Relaxed structures from a DFT study of Pt on Be's site in BeO (P63mc)

They can include metastable forms and reference structures, such as a clean host or a free molecule. Learned potentials proposed many of the starting structures, and made any amorphous part.

A periodic cell (Be111O112Pt, charge -1, atomic moments summing to 0.9 μB), relaxed in r2SCAN:
224
Lattice="-1.3454 11.6517 -4.3705 -9.4179 6.991 4.3705 9.4179 -2.3303 8.741" pbc="T T T"
O -1.346 8.541 -2.721
O -2.694 10.869 -2.718
O 0.014 10.854 -2.71
O -4.039 13.201 -2.717
Be -1.345 10.103 -2.189
Be -2.703 12.418 -2.147
O -0.063 3.612 -0.672
O -1.415 5.552 -0.53
O -2.708 7.803 -0.534
O 0.001 7.792 -0.531
O -4.04 10.099 -0.536
O -1.345 10.106 -0.529
O 1.354 10.094 -0.53
O -5.38 12.42 -0.536
O -2.716 12.411 -0.485
O -6.703 14.722 -0.535
Pt 0.181 1.657 -0.099
Be -1.404 3.983 0.001
Be -0.001 6.235 -0.006
Be -2.725 6.264 0.008
Be 1.354 8.548 0.001
Be -4.044 8.558 0.001
Be -1.348 8.556 -0.001
Be -5.376 10.875 -0.003
Be -2.695 10.871 0.013
Be 0.008 10.866 0.016
Be -6.717 13.188 0
Be -4.04 13.2 0.013
Be -8.044 15.477 0.008
Be -5.371 15.524 -0.002
Be -9.36 17.76 0
O -6.697 8.553 1.62
O -4.026 8.551 1.649
O -8.048 10.893 1.62
O -5.367 10.881 1.644
O 2.679 10.877 1.647
O -6.714 13.207 1.649
O -5.377 15.534 1.649
O -4.037 3.881 1.651
O -1.352 3.903 1.662
O 1.35 3.904 1.67
O -5.383 6.21 1.658
O -2.701 6.227 1.662
O 0.001 6.221 1.653
O 2.703 6.222 1.661
O -1.341 8.546 1.653
O 1.35 8.544 1.655
O 4.042 8.547 1.656
O -2.686 10.869 1.662
O -0.002 10.866 1.664
O -9.421 13.201 1.658
O -4.035 13.209 1.661
O -1.344 13.203 1.655
O -8.065 15.514 1.662
O 0.005 1.554 1.98
Be 1.367 0.762 2.234
Be -2.683 3.101 2.182
Be 0.002 3.128 2.236
Be 2.685 3.099 2.183
Be -4.034 5.434 2.191
Be -1.347 5.449 2.19
Be 1.351 5.446 2.187
Be 4.036 5.428 2.186
Be -5.362 7.769 2.199
Be -2.686 7.774 2.192
Be 0.003 7.769 2.185
Be 2.697 7.77 2.191
Be -6.717 10.102 2.176
Be -4.032 10.099 2.19
Be -1.345 10.095 2.192
Be 1.343 10.096 2.191
Be 4.024 10.103 2.194
Be -8.058 12.442 2.201
Be -5.376 12.429 2.19
Be -2.688 12.428 2.184
Be -0.001 12.426 2.184
Be -9.418 14.757 2.191
Be -6.716 14.755 2.193
Be -4.037 14.759 2.19
Be -8.063 17.076 2.188
O -7.666 7.455 3.697
O 6.366 9.886 3.701
O 4.046 0.772 3.84
O -2.68 3.101 3.841
O 2.686 3.097 3.844
O 5.379 3.102 3.834
O -6.661 5.316 3.839
O -4.013 5.423 3.838
O -1.339 5.443 3.843
O 1.347 5.442 3.844
O 4.022 5.409 3.838
O 5.336 7.68 3.836
O -5.283 7.765 3.84
O -2.661 7.77 3.841
O 0.005 7.767 3.838
O 2.679 7.759 3.839
O -6.687 10.119 3.812
O -4.019 10.104 3.838
O -1.346 10.097 3.842
O 1.321 10.095 3.839
O 3.943 10.098 3.837
O -5.366 12.437 3.838
O -2.686 12.427 3.836
O -0.002 12.425 3.835
O -8.023 12.513 3.843
O -6.708 14.781 3.842
O -4.035 14.759 3.834
O 1.378 0.754 3.892
O 0.002 3.141 3.894
Be 4.04 -0.778 4.371
Be 2.701 1.546 4.386
Be 0.003 1.551 4.364
Be 5.382 1.552 4.368
Be -1.345 3.892 4.387
Be 1.35 3.891 4.386
Be 4.028 3.87 4.371
Be -5.363 6.199 4.362
Be -2.681 6.215 4.37
Be 0.005 6.215 4.373
Be 2.69 6.209 4.37
Be 5.365 6.179 4.372
Be -6.698 8.528 4.368
Be -4.001 8.546 4.375
Be -1.332 8.544 4.374
Be 1.345 8.543 4.372
Be 4.029 8.537 4.359
Be 6.686 8.514 4.354
Be -8.068 10.906 4.37
Be -5.37 10.879 4.365
Be -2.687 10.876 4.371
Be -0.008 10.874 4.372
Be 2.659 10.874 4.374
Be 5.339 10.85 4.355
Be -6.704 13.232 4.378
Be -4.03 13.205 4.371
Be -1.344 13.2 4.368
Be 1.342 13.201 4.37
Be -5.371 15.545 4.376
Be -2.686 15.524 4.36
O 6.696 -0.759 5.984
O 2.692 1.555 6.033
O 5.369 1.56 6.018
O -1.35 3.89 6.035
O 1.352 3.888 6.035
O 4.032 3.882 6.022
O 6.711 3.895 6.015
O -5.375 6.207 6.02
O -2.686 6.214 6.022
O 0.003 6.214 6.026
O 2.691 6.212 6.023
O 5.376 6.206 6.024
O -6.706 8.533 6.038
O -4.022 8.545 6.026
O -1.337 8.541 6.023
O 1.347 8.541 6.023
O 4.038 8.542 6.015
O -5.38 10.869 6.02
O -2.69 10.868 6.021
O -0.001 10.866 6.021
O 2.684 10.868 6.025
O -4.036 13.189 6.017
O -1.343 13.185 6.017
O 1.349 13.181 6.016
O -2.689 15.496 5.984
Be 6.718 0.781 6.544
Be 0 3.104 6.549
Be 2.697 7.767 6.55
Be 5.382 7.765 6.55
Be -1.345 14.744 6.543
Be 4.033 0.776 6.558
Be 2.694 3.105 6.56
Be 5.375 3.11 6.557
Be 8.052 3.128 6.565
Be -4.033 5.435 6.552
Be -1.342 5.44 6.564
Be 1.347 5.439 6.563
Be 4.036 5.434 6.557
Be 6.722 5.444 6.556
Be -5.37 7.763 6.555
Be -2.687 7.767 6.552
Be 0.005 7.764 6.561
Be -4.037 10.094 6.554
Be -1.345 10.096 6.553
Be 1.345 10.095 6.557
Be 4.038 10.095 6.55
Be -2.691 12.419 6.554
Be 0.002 12.415 6.558
Be 2.697 12.415 6.556
Be -4.037 14.741 6.564
O 4.025 0.778 8.207
O 6.709 0.789 8.194
O 0.001 3.097 8.191
O 2.693 3.101 8.203
O 5.366 3.117 8.21
O -4.033 5.438 8.199
O -1.341 5.439 8.212
O 1.345 5.437 8.212
O 4.036 5.435 8.204
O -2.693 7.77 8.191
O 0.001 7.765 8.211
O 2.697 7.768 8.194
O -1.348 10.098 8.198
O 1.346 10.094 8.204
O -2.693 12.411 8.204
O 0.003 12.405 8.21
O -1.342 14.73 8.194
Be 5.372 1.554 8.737
Be 1.344 3.866 8.724
Be 4.027 3.885 8.747
Be -2.696 6.221 8.73
Be 2.699 6.218 8.732
Be -1.358 8.549 8.724
Be 1.356 8.545 8.732
Be -2.695 10.869 8.739
Be -0.002 10.862 8.746
Be -1.348 13.19 8.736
Be 0.002 6.214 8.757
O 1.35 3.832 10.346
O -1.384 8.572 10.346
O 0.002 6.213 10.424
Be 2.701 3.074 10.934
Be -1.414 5.395 10.914
Be 1.426 5.37 10.89
Be -0.015 7.868 10.89

A periodic cell (Be51O52Pt, charge +3, net moment 1 μB), relaxed in HSE06 with forces of up to 0.25 eV/Å left:
104
Lattice="6.7271 6.991 0 -2.6908 9.3213 0 4.0363 2.3303 8.741" pbc="T T T"
Be 0.014 6.229 0.011
Be 2.691 6.232 0.01
Be 1.323 8.54 0.014
Be 2.709 10.875 0.009
Be 1.359 13.168 0.011
Be 4.029 13.204 0.005
Be 1.495 4.021 0.066
Be 5.33 6.019 0.067
Be -1.334 8.393 0.064
Be 3.871 8.552 0.065
Be 0.143 10.919 0.06
Be 5.31 11.021 0.064
O 2.706 10.864 1.643
O 1.358 3.895 1.665
O 4.038 3.872 1.694
O 0.005 6.218 1.651
O 2.695 6.222 1.654
O 5.378 6.2 1.665
O -1.352 8.538 1.657
O 1.34 8.545 1.652
O 4.03 8.54 1.655
O 6.703 8.556 1.695
O 0.001 10.871 1.657
O 5.387 10.887 1.656
O 4.041 13.205 1.65
Be 2.67 3.09 2.182
Be 1.346 5.465 2.203
Be 4.02 5.459 2.174
Be 5.321 7.735 2.237
Be 0.012 7.759 2.207
Be 2.669 7.768 2.207
Be -1.302 10.059 2.221
Be 1.363 10.081 2.197
Be 4.039 10.098 2.209
Be 6.726 10.171 2.235
Be 2.729 12.404 2.158
Be 5.392 12.452 2.207
Be 4.04 14.744 2.211
O 2.69 3.102 3.846
O 1.346 5.442 3.837
O 4.037 5.435 3.845
O 0.001 7.766 3.84
O 2.691 7.77 3.837
O 5.382 7.768 3.837
O 8.068 7.763 3.828
O 1.349 10.093 3.827
O 4.037 10.098 3.836
O 6.727 10.102 3.837
O 2.694 12.425 3.84
O 5.384 12.432 3.84
O 4.041 14.755 3.835
Be 4.038 3.88 3.948
Be 0.004 10.84 4.349
Be 1.327 3.903 4.356
Be 2.671 6.231 4.354
Be 5.411 6.221 4.355
Be 1.342 8.539 4.369
Be 4.031 8.548 4.374
Be 6.729 8.547 4.376
Be 2.688 10.85 4.353
Be 5.372 10.881 4.373
Be 4.057 13.214 4.357
Be 6.728 13.21 4.374
Be 5.389 15.524 4.372
O 2.686 6.235 6.004
O 5.411 6.233 5.994
O 1.342 8.548 6.02
O 4.039 8.546 6.021
O 9.408 8.508 5.99
O 6.737 8.551 6.02
O 2.68 10.871 6.008
O 5.368 10.88 6.019
O 8.05 10.878 6.002
O 4.039 13.208 6.013
O 6.741 13.2 6.032
O 5.385 15.518 6.021
Be 4.052 5.602 6.438
Be 9.274 10 6.434
Be 2.779 12.376 6.446
O 3.989 3.904 6.464
Be 8.054 7.729 6.543
Be 2.682 7.802 6.539
Be 5.398 7.802 6.541
Be 1.337 10.08 6.537
Be 4.041 10.088 6.541
Be 6.692 10.1 6.539
Be 5.406 12.425 6.543
Be 8.081 12.43 6.529
Be 4.054 14.762 6.54
Be 6.734 14.752 6.55
O 6.73 5.425 8.223
O 4.129 5.782 8.165
O 8.039 7.703 8.216
O 2.683 7.814 8.203
O 5.405 7.818 8.204
O 9.147 9.847 8.16
O 4.029 10.102 8.203
O 6.685 10.101 8.201
O 2.846 12.348 8.193
O 5.412 12.425 8.209
O 8.163 12.383 8.215
O 6.74 14.741 8.22
O 8.06 17.095 8.214
Pt 3.929 3.942 8.473

A periodic cell (Be51O52Pt, charge +2, net moment 2 μB), relaxed in HSE06 with forces of up to 0.23 eV/Å left:
104
Lattice="6.7271 6.991 0 -2.6908 9.3213 0 4.0363 2.3303 8.741" pbc="T T T"
Be 1.428 3.992 0.037
Be 5.317 6.091 0.037
Be 0.011 6.209 0.005
Be 2.686 6.232 0.002
Be -1.296 8.417 0.04
Be 1.331 8.536 0.005
Be 3.897 8.566 0.041
Be 0.142 10.876 0.037
Be 2.718 10.881 0.001
Be 5.307 10.996 0.041
Be 1.34 13.178 0.002
Be 4.018 13.225 0.001
O 2.701 10.873 1.649
O 4.034 13.212 1.649
O 1.349 3.89 1.657
O 4.031 3.876 1.683
O 0.002 6.213 1.652
O 2.69 6.222 1.652
O 5.373 6.21 1.657
O -1.346 8.534 1.657
O 1.339 8.545 1.652
O 4.026 8.549 1.659
O 6.725 8.544 1.734
O 0.008 10.868 1.657
O 5.377 10.887 1.659
Be 2.668 3.089 2.169
Be 1.342 5.457 2.195
Be 4.02 5.46 2.164
Be 5.33 7.747 2.228
Be 0.01 7.759 2.201
Be 2.673 7.772 2.199
Be -1.302 10.061 2.227
Be 1.362 10.085 2.194
Be 4.036 10.101 2.202
Be 6.72 10.155 2.225
Be 2.72 12.411 2.155
Be 5.386 12.447 2.198
Be 4.036 14.754 2.199
O 2.689 3.105 3.841
O 1.344 5.441 3.831
O 4.034 5.434 3.84
O 0 7.767 3.84
O 2.688 7.769 3.836
O 5.377 7.765 3.841
O 8.075 7.763 3.84
O 1.347 10.095 3.831
O 4.038 10.096 3.836
O 6.725 10.103 3.838
O 2.692 12.427 3.837
O 5.382 12.431 3.835
O 4.037 14.76 3.833
Be 4.037 3.88 3.974
Be 1.328 3.902 4.362
Be 2.67 6.228 4.357
Be 5.401 6.218 4.363
Be 1.341 8.542 4.37
Be 4.029 8.545 4.374
Be 6.728 8.547 4.376
Be 0.005 10.851 4.362
Be 2.69 10.851 4.356
Be 5.373 10.881 4.373
Be 4.056 13.215 4.356
Be 6.726 13.21 4.37
Be 5.386 15.526 4.374
O 2.681 6.231 5.998
O 5.396 6.222 6.002
O 4.037 8.538 6.019
O 9.407 8.528 6.001
O 1.336 8.554 6.02
O 6.732 8.55 6.019
O 2.69 10.857 5.998
O 5.372 10.878 6.018
O 8.055 10.885 5.999
O 4.054 13.206 6
O 6.739 13.208 6.019
O 5.377 15.523 6.021
O 4.033 3.882 6.486
Be 4.035 5.585 6.502
Be 8.054 7.738 6.547
Be 2.675 7.797 6.546
Be 5.393 7.789 6.546
Be 9.286 10.026 6.501
Be 1.338 10.095 6.542
Be 4.046 10.076 6.547
Be 6.699 10.102 6.546
Be 2.818 12.353 6.5
Be 5.415 12.426 6.546
Be 8.073 12.437 6.543
Be 4.042 14.753 6.543
Be 6.727 14.758 6.552
O 6.712 5.412 8.215
O 4.039 5.8 8.166
O 8.036 7.71 8.211
O 2.659 7.826 8.204
O 5.408 7.806 8.202
O 9.099 9.918 8.165
O 4.054 10.055 8.202
O 6.678 10.101 8.201
O 3.002 12.249 8.165
O 5.449 12.425 8.204
O 8.105 12.424 8.209
O 6.725 14.76 8.215
O 8.059 17.119 8.208
Pt 4.037 3.888 8.511

A periodic cell (Be51O52Pt, charge +1, net moment 1 μB), relaxed in HSE06 with forces of up to 0.20 eV/Å left:
104
Lattice="6.7271 6.991 0 -2.6908 9.3213 0 4.0363 2.3303 8.741" pbc="T T T"
Be 1.455 4.014 0.029
Be 5.314 6.056 0.03
Be -1.321 8.472 0.013
Be 3.932 8.515 0.019
Be 0.079 10.863 0.012
Be 5.373 10.999 0.02
O 1.336 8.547 1.649
O 2.701 10.871 1.647
O 1.363 3.902 1.665
O 4.035 3.867 1.677
O 0.004 6.218 1.65
O 2.699 6.224 1.655
O 5.371 6.193 1.666
O -1.355 8.539 1.651
O 4.022 8.544 1.651
O 6.688 8.569 1.734
O -0.003 10.871 1.653
O 5.383 10.897 1.652
O 4.034 13.207 1.652
Be 2.674 3.091 2.169
Be 4.025 5.446 2.171
Be 1.348 5.457 2.193
Be 0 7.767 2.188
Be 2.676 7.774 2.192
Be 5.339 7.75 2.211
Be -1.336 10.081 2.189
Be 1.351 10.09 2.182
Be 4.041 10.1 2.185
Be 6.724 10.148 2.212
Be 2.712 12.413 2.161
Be 5.387 12.447 2.192
Be 4.035 14.754 2.191
O 2.689 3.104 3.846
O 1.346 5.445 3.836
O 4.032 5.43 3.849
O -0.001 7.768 3.833
O 2.689 7.772 3.833
O 5.373 7.768 3.837
O 8.065 7.765 3.824
O 1.345 10.095 3.822
O 4.037 10.1 3.83
O 6.725 10.11 3.839
O 2.684 12.429 3.843
O 5.38 12.434 3.835
O 4.037 14.757 3.829
Be 4.03 3.881 4.071
Be 1.329 3.9 4.367
Be 2.675 6.23 4.366
Be 5.402 6.223 4.361
Be 1.34 8.543 4.364
Be 4.032 8.548 4.372
Be 6.726 8.55 4.369
Be -0.003 10.847 4.353
Be 2.686 10.856 4.361
Be 5.372 10.883 4.371
Be 4.048 13.215 4.365
Be 6.726 13.211 4.37
Be 5.383 15.529 4.364
O 2.686 6.242 6.004
O 5.412 6.237 5.989
O 1.338 8.549 6.011
O 4.039 8.547 6.017
O 9.404 8.508 5.983
O 6.738 8.554 6.014
O 2.679 10.865 5.999
O 5.366 10.881 6.015
O 8.05 10.88 6.004
O 4.04 13.208 6.002
O 6.738 13.203 6.019
O 5.381 15.517 6.01
O 3.986 3.911 6.437
Be 4.056 5.611 6.533
Be 2.679 7.802 6.55
Be 9.273 9.996 6.531
Be 1.334 10.09 6.546
Be 6.697 10.106 6.55
Be 8.083 12.432 6.546
Be 4.043 14.754 6.548
Be 8.056 7.727 6.553
Be 5.403 7.801 6.555
Be 4.035 10.089 6.553
Be 2.781 12.371 6.552
Be 5.401 12.429 6.552
Be 6.73 14.753 6.55
O 6.726 5.412 8.207
O 4.136 5.892 8.158
O 8.025 7.656 8.21
O 2.665 7.837 8.201
O 5.44 7.854 8.204
O 9.066 9.785 8.156
O 4.044 10.069 8.201
O 6.669 10.116 8.199
O 2.955 12.269 8.161
O 5.443 12.429 8.204
O 8.131 12.412 8.203
O 6.738 14.742 8.209
O 8.056 17.088 8.201
Pt 3.878 3.969 8.479
Be 4.057 8.555 8.738
Be 6.745 8.57 8.739
Be 5.359 10.875 8.739
Be 6.761 13.197 8.738
Be 5.377 15.477 8.74
Be 8.062 15.549 8.738

A periodic cell (Be51O52Pt, net moment 2 μB), relaxed in HSE06:
104
Lattice="6.7271 6.991 0 -2.6908 9.3213 0 4.0363 2.3303 8.741" pbc="T T T"
Be 1.41 3.992 0.006
Be 5.312 6.112 0.009
Be 0.055 10.866 0.001
Be 1.333 13.161 0.003
Be 4.016 13.233 0
O 0.003 6.221 1.647
O 4.037 8.546 1.646
O -1.347 8.55 1.649
O 1.341 8.551 1.649
O 2.705 10.878 1.649
O 5.394 10.892 1.646
O 1.356 3.901 1.66
O 4.034 3.872 1.659
O 2.702 6.226 1.657
O 5.37 6.207 1.662
O 0.001 10.873 1.655
O 4.031 13.215 1.653
O 6.726 8.552 1.931
Be 2.69 3.105 2.192
Be 4.031 5.429 2.194
Be 1.351 5.454 2.184
Be 0 7.772 2.182
Be 2.687 7.776 2.184
Be 5.359 7.754 2.244
Be -1.326 10.087 2.235
Be 1.353 10.099 2.178
Be 4.05 10.102 2.178
Be 6.736 10.135 2.244
Be 2.692 12.431 2.188
Be 5.385 12.445 2.183
Be 4.035 14.767 2.183
O 2.69 3.108 3.847
O 4.035 5.433 3.847
O 1.348 5.451 3.826
O 0.003 7.768 3.83
O 2.69 7.779 3.828
O 1.353 10.097 3.819
O 4.045 10.101 3.827
O 2.688 12.433 3.842
O 5.384 12.438 3.827
O 4.042 14.765 3.824
O 5.361 7.763 3.873
O 8.09 7.753 3.869
O 6.726 10.132 3.875
Be 1.342 3.905 4.37
Be 4.032 3.885 4.376
Be 2.685 6.23 4.354
Be 5.393 6.217 4.365
Be 1.344 8.549 4.361
Be 4.031 8.55 4.38
Be 6.731 8.552 4.372
Be 0.008 10.861 4.362
Be 2.694 10.867 4.351
Be 5.376 10.891 4.379
Be 4.044 13.216 4.353
Be 6.73 13.212 4.364
Be 5.388 15.528 4.377
O 2.679 6.245 5.988
O 5.42 6.237 5.988
O 4.038 8.549 6.025
O 9.416 8.512 5.985
O 1.339 8.551 6.007
O 6.74 8.56 6.021
O 2.688 10.855 5.988
O 5.367 10.887 6.021
O 8.054 10.895 5.999
O 4.057 13.214 5.989
O 6.737 13.21 6.013
O 5.386 15.52 6.017
O 4.03 3.892 6.077
Be 4.052 5.558 6.503
Be 9.327 10.034 6.507
Be 1.34 10.097 6.542
Be 2.753 12.395 6.502
Be 8.084 12.438 6.542
Be 4.043 14.755 6.546
Be 8.065 7.743 6.556
Be 2.68 7.797 6.551
Be 5.401 7.793 6.558
Be 4.034 10.096 6.556
Be 6.709 10.112 6.552
Be 5.398 12.438 6.553
Be 6.731 14.758 6.553
O 4.093 5.908 8.085
O 9.046 9.823 8.09
O 2.948 12.279 8.107
O 6.719 5.419 8.199
O 8.027 7.67 8.208
O 2.651 7.852 8.202
O 5.435 7.854 8.207
O 4.042 10.075 8.202
O 6.659 10.122 8.201
O 5.438 12.439 8.205
O 8.116 12.428 8.197
O 6.733 14.751 8.207
O 8.053 17.102 8.197
Pt 3.92 3.958 8.615
Be 4.05 8.56 8.734
Be 6.743 8.571 8.739
Be 2.71 10.832 8.738
Be 7.983 10.85 8.735
Be 5.357 10.884 8.737
Be 6.758 13.207 8.74
Be 9.413 13.325 8.735

A periodic cell (Be51O52Pt, charge -1, net moment 1 μB), relaxed in HSE06 with forces of up to 0.19 eV/Å left:
104
Lattice="6.7271 6.991 0 -2.6908 9.3213 0 4.0363 2.3303 8.741" pbc="T T T"
O 1.337 8.552 1.649
O 1.349 3.899 1.662
O 4.031 3.878 1.656
O 0 6.214 1.651
O 2.697 6.228 1.655
O 5.367 6.218 1.66
O -1.341 8.544 1.653
O 4.029 8.554 1.655
O 0.01 10.873 1.661
O 2.704 10.885 1.654
O 5.381 10.897 1.658
O 4.025 13.222 1.654
O 6.725 8.553 1.994
Be 2.684 3.105 2.184
Be 1.348 5.448 2.176
Be 4.031 5.436 2.185
Be -0.001 7.769 2.178
Be 2.688 7.781 2.177
Be 5.362 7.769 2.232
Be -1.333 10.093 2.23
Be 1.352 10.101 2.176
Be 4.049 10.103 2.18
Be 6.725 10.125 2.233
Be 2.688 12.436 2.186
Be 5.379 12.442 2.18
Be 4.032 14.778 2.175
O 2.687 3.11 3.842
O 4.032 5.434 3.84
O 1.344 5.454 3.82
O 0.002 7.768 3.83
O 2.685 7.781 3.826
O 1.352 10.097 3.819
O 4.044 10.099 3.832
O 2.688 12.434 3.837
O 5.381 12.441 3.828
O 4.038 14.771 3.821
O 5.352 7.761 3.881
O 8.097 7.753 3.878
O 6.721 10.141 3.883
Be 1.338 3.907 4.371
Be 4.031 3.886 4.383
Be 2.681 6.229 4.351
Be 5.385 6.218 4.369
Be 1.342 8.549 4.362
Be 4.028 8.547 4.386
Be 6.728 8.555 4.367
Be 0.008 10.867 4.368
Be 2.693 10.866 4.351
Be 5.374 10.893 4.386
Be 4.042 13.22 4.351
Be 6.727 13.213 4.363
Be 5.387 15.534 4.378
O 2.666 6.245 5.974
O 5.412 6.23 5.99
O 4.034 8.541 6.028
O 9.418 8.523 5.987
O 1.334 8.551 6.006
O 6.736 8.562 6.023
O 2.688 10.843 5.974
O 5.363 10.889 6.028
O 8.05 10.907 5.99
O 4.063 13.221 5.976
O 6.729 13.217 6.007
O 5.385 15.528 6.015
O 4.036 3.89 6.055
Be 4.034 5.537 6.523
Be 1.339 10.104 6.541
Be 9.343 10.062 6.535
Be 2.767 12.383 6.517
Be 8.076 12.444 6.542
Be 4.039 14.756 6.545
Be 2.675 7.787 6.564
Be 5.398 7.781 6.567
Be 8.069 7.759 6.561
Be 4.033 10.088 6.569
Be 6.715 10.116 6.565
Be 5.394 12.441 6.566
Be 6.726 14.763 6.555
O 4.023 5.92 8.061
O 9.027 9.878 8.067
O 3.089 12.184 8.053
O 6.731 5.424 8.187
O 8.038 7.691 8.207
O 2.631 7.85 8.208
O 5.44 7.824 8.21
O 4.057 10.024 8.209
O 6.655 10.126 8.208
O 5.467 12.447 8.21
O 8.086 12.449 8.187
O 6.726 14.765 8.205
O 8.054 17.104 8.188
Pt 4.073 3.918 8.665
Be 5.397 6.259 8.732
Be 4.049 8.524 8.731
Be 9.369 8.517 8.73
Be 6.742 8.573 8.732
Be 2.723 10.83 8.728
Be 5.357 10.881 8.73
Be 8.027 10.874 8.727
Be 4.077 13.189 8.732
Be 6.759 13.216 8.737
Be 9.398 13.278 8.733
Be 5.366 15.51 8.736
Be 8.047 15.573 8.737

A periodic cell (Be51O52Pt, charge -3, net moment 1 μB), relaxed in HSE06 with forces of up to 0.18 eV/Å left:
104
Lattice="6.7271 6.991 0 -2.6908 9.3213 0 4.0363 2.3303 8.741" pbc="T T T"
Be -1.425 8.636 0.013
Be -0.171 10.908 0.033
Be 2.721 10.871 0.004
Pt 0.203 1.454 0.092
O 1.36 3.9 1.68
O 4.036 3.875 1.654
O 0.01 6.192 1.663
O 2.699 6.221 1.655
O 5.362 6.201 1.671
O -1.315 8.476 1.688
O 1.343 8.536 1.659
O 4.016 8.545 1.658
O 0.076 10.877 1.696
O 2.725 10.875 1.665
O 5.382 10.899 1.66
O 4.026 13.214 1.657
Be -1.412 10.132 1.922
Be 2.686 3.088 2.195
Be 1.356 5.437 2.178
Be 4.033 5.428 2.178
Be 0.008 7.752 2.19
Be 2.684 7.774 2.177
Be 5.345 7.759 2.242
Be 1.363 10.087 2.18
Be 4.064 10.091 2.185
Be 6.724 10.13 2.24
Be 2.692 12.425 2.179
Be 5.382 12.437 2.181
Be 4.04 14.779 2.183
O 6.668 8.575 2.388
O 2.679 3.103 3.84
O 4.016 5.417 3.826
O 1.35 5.463 3.824
O 0.008 7.747 3.847
O 2.67 7.778 3.831
O 1.367 10.08 3.822
O 4.055 10.091 3.833
O 2.692 12.425 3.82
O 5.373 12.451 3.825
O 4.029 14.773 3.821
O 5.252 7.701 3.929
O 6.72 10.24 3.931
O 8.146 7.716 3.951
Be 6.738 8.537 4.087
Be 2.697 10.849 4.338
Be 4.045 13.233 4.338
Be 1.342 3.919 4.39
Be 4.019 3.873 4.359
Be 2.68 6.227 4.352
Be 5.364 6.198 4.386
Be 1.334 8.54 4.371
Be 4.01 8.538 4.416
Be -0.001 10.846 4.369
Be 5.372 10.906 4.416
Be 6.726 13.205 4.378
Be 5.393 15.545 4.386
O 2.674 10.822 5.935
O 4.069 13.243 5.934
O 4.029 3.889 5.971
O 2.662 6.236 5.967
O 5.409 6.208 5.995
O 1.334 8.537 6.016
O 4.018 8.541 6.049
O 9.435 8.531 5.997
O 6.722 8.559 6.042
O 5.346 10.893 6.048
O 8.056 10.913 6
O 6.726 13.208 6.02
O 5.391 15.521 6.038
Be 2.654 3.091 6.533
Be 4.036 5.481 6.524
Be 8.059 7.782 6.543
Be 1.34 10.101 6.54
Be 2.741 12.399 6.456
Be 4.042 14.755 6.546
Be 2.683 7.769 6.577
Be 5.406 7.774 6.565
Be 4.014 10.102 6.612
Be 6.713 10.091 6.558
Be 5.364 12.437 6.611
Be 8.074 12.436 6.555
Be 6.722 14.755 6.566
O 3.222 12.117 7.87
O 3.998 5.85 8.023
O 9.059 9.932 8.042
O 6.749 5.441 8.18
O 8.057 7.707 8.214
O 2.634 7.827 8.218
O 5.428 7.785 8.223
O 4.066 9.997 8.231
O 6.664 10.11 8.216
O 5.506 12.432 8.224
O 8.094 12.444 8.198
O 6.736 14.758 8.214
O 8.051 17.077 8.176
Be 5.359 6.167 8.732
Be 4.053 8.515 8.735
Be 6.74 8.552 8.717
Be 9.419 8.581 8.728
Be 5.347 10.883 8.724
Be 8.04 10.87 8.72
Be 9.419 13.238 8.729
Be 5.373 15.515 8.73
Be 8.057 15.568 8.739

A periodic cell (Be51O52Pt, charge +3, net moment 1 μB), relaxed in DD-RSH-CAM with forces of up to 0.19 eV/Å left:
104
Lattice="6.7271 6.991 0 -2.6908 9.3213 0 4.0363 2.3303 8.741" pbc="T T T"
Be 0.015 6.224 0.01
Be 2.689 6.233 0.007
Be 1.32 8.54 0.014
Be 2.706 10.877 0.009
Be 1.359 13.174 0.006
Be 4.028 13.203 0.003
Be 1.491 4.018 0.064
Be 5.333 6.025 0.065
Be -1.334 8.386 0.066
Be 3.867 8.557 0.067
Be 0.147 10.921 0.06
Be 5.302 11.021 0.066
O 2.704 10.864 1.643
O 4.042 13.206 1.649
O 1.358 3.896 1.663
O 4.037 3.873 1.697
O 0.005 6.218 1.652
O 2.694 6.223 1.652
O 5.378 6.2 1.663
O -1.352 8.535 1.656
O 1.34 8.545 1.653
O 4.027 8.54 1.656
O 6.706 8.557 1.696
O 0.002 10.871 1.654
O 5.386 10.889 1.656
Be 2.666 3.088 2.177
Be 1.346 5.465 2.203
Be 4.02 5.465 2.167
Be 5.321 7.736 2.236
Be 0.013 7.758 2.208
Be 2.667 7.767 2.208
Be -1.298 10.056 2.224
Be 1.363 10.079 2.197
Be 4.038 10.098 2.208
Be 6.725 10.172 2.236
Be 2.733 12.403 2.152
Be 5.393 12.454 2.208
Be 4.039 14.744 2.212
O 2.691 3.103 3.837
O 1.346 5.441 3.836
O 4.036 5.435 3.836
O 0.002 7.765 3.842
O 2.691 7.769 3.838
O 5.381 7.768 3.835
O 8.07 7.763 3.828
O 1.35 10.093 3.827
O 4.037 10.098 3.835
O 6.727 10.103 3.836
O 2.693 12.425 3.832
O 5.384 12.432 3.841
O 4.039 14.756 3.835
Be 4.039 3.881 3.912
Be 0.006 10.843 4.347
Be 2.688 10.852 4.35
Be 1.329 3.903 4.355
Be 2.671 6.229 4.352
Be 5.408 6.221 4.354
Be 1.342 8.539 4.369
Be 4.031 8.548 4.374
Be 6.729 8.547 4.375
Be 5.372 10.882 4.374
Be 4.056 13.214 4.353
Be 6.728 13.21 4.375
Be 5.389 15.523 4.372
O 2.69 6.234 6.005
O 5.405 6.231 5.995
O 1.343 8.549 6.022
O 4.039 8.548 6.023
O 9.408 8.516 5.99
O 6.736 8.55 6.021
O 2.68 10.874 6.007
O 5.37 10.879 6.021
O 8.054 10.874 6.003
O 4.035 13.207 6.011
O 6.74 13.198 6.034
O 5.382 15.521 6.022
Be 4.05 5.6 6.44
Be 9.279 10.004 6.439
Be 2.78 12.374 6.445
O 3.993 3.905 6.49
Be 8.054 7.731 6.543
Be 2.683 7.802 6.54
Be 5.397 7.802 6.542
Be 1.337 10.082 6.536
Be 4.042 10.089 6.543
Be 6.693 10.099 6.541
Be 5.404 12.423 6.543
Be 8.082 12.429 6.529
Be 4.052 14.762 6.538
Be 6.733 14.752 6.548
O 6.733 5.426 8.226
O 4.127 5.76 8.171
O 8.045 7.707 8.219
O 2.68 7.809 8.207
O 5.408 7.812 8.207
O 9.166 9.86 8.168
O 4.027 10.098 8.208
O 6.686 10.104 8.206
O 2.831 12.353 8.197
O 5.41 12.428 8.212
O 8.157 12.386 8.217
O 6.737 14.742 8.219
O 8.061 17.091 8.217
Pt 3.936 3.933 8.484
